Calculated properties

r2SCAN predicts that Fe₆La₁₂Sb (Im-3) has a 5d orbital population per La atom (occupied states) of 2.3, a centre of gravity of the occupied La 5d states with respect to the Fermi energy of -1.46 eV, a 4f orbital population per La atom (occupied states) of 0.1, a centre of gravity of the occupied La 4f states with respect to the Fermi energy of -1.15 eV, a 3d orbital population per Fe atom (occupied states) of 6.8 and a centre of gravity of the occupied Fe 3d states with respect to the Fermi energy of -2.21 eV.

r2SCAN predicts that B₄LaNi (I4/mmm) has a d_NN(B–B) of 1.76 Å, a shortest Ni–B bond length of 2.13 Å and a shortest La–B bond length of 2.87 Å.

r2SCAN gives Ag₂S₄SiSn (Pmn2₁) an average QTAIM atomic volume of Ag of 21.5 Å³, an average QTAIM atomic volume of Sn of 24.9 Å³, an average QTAIM atomic volume of Si of 5.9 Å³ and an average QTAIM atomic volume of S of 27.1 Å³.

r2SCAN gives NbO₈Sb₃ (Pc) a shear modulus μ of 64.8 GPa, an E of 157 GPa, a Poisson ratio of 0.21, a crystal density of 6.08 g/cc, a bulk modulus B of 90.3 GPa and a universal elastic anisotropy index of 0.67.

r2SCAN predicts that O₆SSr₃ (Cmc2₁) has a VB1–VB2 splitting of 0.33 eV.

r2SCAN+rVV10 gives Cr3Se4 (P-3m1) a μ_0M of 0.84 T and a spin polarization P at the Fermi energy of 100 %.

r2SCAN gives C₂K₂O₆Rb (R-3m) a plasma energy of 0.79 eV, an RMS Fermi velocity of 0.84 ×10⁵ m/s, a resistivity–mean free path product (ρλ) of 71.7 ×10⁻¹⁶ Ω m², a minimum unscreened plasma frequency of 0.11 eV, an ω_p,max of 0.96 eV and a ρ × λ (best axis) of 48.4 ×10⁻¹⁶ Ω m².

r2SCAN gives MnPdZr₂ (P4/mmm) a Zr 4d contribution to N(E_F) in states per eV per Zr atom of 0.71, a Mn 3d contribution to N(E_F) in states per eV per Mn atom of 0.30 and a Pd 4d contribution to N(E_F) in states per eV per Pd atom of 0.18.

r2SCAN predicts that Fe₅Mn₂V (I4/mmm) has a ρλ along the worst axis of 20.5 ×10⁻¹⁶ Ω m² and a transport spin polarization P_t of 17 %.

r2SCAN+U predicts that LiO₈Sb₂W (Cmmm) has an E_form of -1.85 eV atom⁻¹.

r2SCAN gives BiSe₂Ti (C2/c) a net spin moment of 0.00 Bohr magnetons per atom.

r2SCAN gives Ag₂CaSr (P4/mmm) a zz component of the Sr electric-field-gradient tensor in its principal axis system of -1.89 ×10²¹ V/m², a Sr-site field-gradient asymmetry parameter of 0.00, a Sr NQCC (absolute value) of 13.9 MHz, a highest nuclear quadrupole resonance frequency of strontium of 2.32 MHz, a zz component of the Ca electric-field-gradient tensor in its principal axis system of 1.40 ×10²¹ V/m² and a Ca-site field-gradient asymmetry parameter of 0.00.

r2SCAN gives MgZnS2 (Cm) an energy above hull (E_hull) of 28 meV atom⁻¹, a crystal binding energy relative to isolated atoms of 3.57 eV atom⁻¹ and a crystal density of 3.03 g/cc.

r2SCAN predicts that Pd₃PtSi₄Sr₂ (P-4m2) has a shortest Pd–Si bond length of 2.47 Å, a shortest Pt–Si bond length of 2.47 Å and a shortest Sr–Pd bond length of 3.26 Å.

HSE06 predicts that K2GeBr4 (Fdd2) has a computed energy band gap of 4.13 eV.

r2SCAN gives Au₄La₂MgSn (P-3m1) (remark: metallic, and in good metals electrons carry most of the heat) a Pugh ratio (K/G) of 4.22, a compressional wave velocity of 3.18 km s⁻¹, a transverse acoustic velocity of 1.35 km s⁻¹, a v_m of 1.53 km s⁻¹, a Debye temp. of 158 K and a minimum phonon thermal conductivity of 0.40 W m-1 K-1.

r2SCAN gives H₂Ra (P6₃/mmc) an n-type DOS effective mass of 0.92 m₀, a N_C (300 K) of 2.2e+19 per cm³, an energy separation between the two lowest conduction bands of 0.00 eV, an effective hole mass of 0.64 m₀, a valence band DOS mass of 1.4 m₀ and a valence band effective density of states N_v at 300 K of 4.1e+19 per cm³.

r2SCAN predicts that Ag₃Zr₂ (P4/nmm) has a reflectance at 450 nm of 56 %, a reflectance at 550 nm of 52 %, a reflectance at 633 nm of 55 % and a reflectance at 650 nm of 55 %.

r2SCAN+U+rVV10 predicts that Cl₂Cs₂I₄Mo (P-1) has an E_form of -1.22 eV atom⁻¹.

r2SCAN predicts that Sr2In3Sn2 (C2/m) has a reflectance at 450 nm of 63 %, a reflectance at 550 nm of 60 %, a reflectance at 633 nm of 59 % and a reflectance at 650 nm of 58 %.

HSE06 gives O₆OsTaTl (Cm) a computed energy band gap of 0.86 eV.

r2SCAN predicts that Al₃Ga₄MgSr₂ (P-4m2) has a DOS(E_F) of 0.22 per eV per atom.

r2SCAN+U predicts that MnFe2F8 (I-42m) has an average QTAIM atomic volume of Mn of 9.9 Å³, an average QTAIM atomic volume of Fe of 7.3 Å³ and an average QTAIM atomic volume of F of 12.6 Å³.

r2SCAN+rVV10 gives CaCuScTe3 (Pnma) an n-type DOS effective mass of 0.97 m₀, a N_C (300 K) of 2.4e+19 per cm³, an energy separation between the two lowest conduction bands of 0.00 eV, an effective hole mass of 0.47 m₀, a valence band DOS mass of 0.71 m₀ and a valence band effective density of states N_v at 300 K of 1.5e+19 per cm³.

r2SCAN gives Sr3Ga2SnSi (Imm2) a stiffness coefficient c11 of 105 GPa, a stiffness coefficient c12 of 17.7 GPa, a stiffness coefficient c13 of 22.1 GPa, a stiffness coefficient c22 of 78.1 GPa, a stiffness coefficient c23 of 20.4 GPa and a stiffness coefficient c33 of 89.5 GPa.

r2SCAN+U predicts that O₇V₂Yb₂ pyrochlore has a DOS(E_F) of 0.55 per eV per atom.

r2SCAN predicts that GaNbY (P4/nmm) has an ε″ (interband, 0.5 eV) of 34, an ε″ (interband, 0.75 eV) of 24, an ε″ (interband, 1 eV) of 24, an ε″ (interband, 1.25 eV) of 33, an ε″ (interband, 1.5 eV) of 30 and an ε″ (interband, 2 eV) of 18.

r2SCAN gives orthorhombic perovskite samarium scandium oxide (remark: 4f levels left out) a computed E_g^dir of 4.99 eV. Measurements on SmScO3 (Pnma) find a band gap of 5.55 eV (film, ellipsometry).

r2SCAN predicts that AsFSrZn (P4/nmm) has a hole eff. mass (ab plane) of 0.32 m₀.

HSE06 gives CaF₆Rb₂Zn (Fm-3m) a computed energy band gap of 8.00 eV.

r2SCAN+rVV10 gives C₁₀H₁₆N₄O₇Zn (P-1) an average QTAIM atomic volume of N of 15.8 Å³, an average QTAIM atomic volume of H of 3.6 Å³, an average QTAIM atomic volume of Zn of 11.1 Å³, an average QTAIM atomic volume of C of 8.7 Å³ and an average QTAIM atomic volume of O of 16.9 Å³.

r2SCAN gives AgAu₉Mg₂ (P4/mmm) a Re ε_r at 633 nm wavelength of -13 and an ε_2 at 633 nm of 4.5.